Benchmark for stage-1 EuC6

Lattice constant c. Calculations give 9.337 Å with DFT (PBEsol). In the lab it is 9.73 Å (first-stage intercalation compound, hexagonal, diffraction) and 9.761 Å (powder X-ray diffraction).

Resistivity at 300 K. Calculations give 37 μΩ cm with DFT (PBEsol). In the lab it is 50 μΩ cm (stage-1 graphite intercalation compound, in the basal plane, 298 K).

Lattice constant a. Calculations give 4.315 Å with DFT (PBEsol). Measurements give 4.314 Å (first-stage graphite intercalation compound, X-ray diffraction), 4.319 Å (powder X-ray diffraction) and 4.31 Å (stage-1 graphite intercalation compound, in-plane cell).